r2SCAN meta-GGA run on Ge2SSe3, 2D sheet (remark: doubtful) finished: electron affinity = 5.8 eV
DFT (PBEsol) run on NaCl-type scandium monoselenide finished: volume = 20 A^3/atom [observed: volume = 20.09 Å³/atom (diffraction)]
r2SCAN meta-GGA run on Cu3BiO4 in No. 121 finished: volume = 12 A^3/atom
PET-OMAD-S+D3(BJ) (machine-learned potential) run on zircon-type scandium orthovanadate in No. 141, +1% biaxial strain in the (001) plane finished: volume = 12 A^3/atom [observed: unstrained ScVO4 (I41/amd): volume = 11.79 Å³/atom (296 K, diffraction)]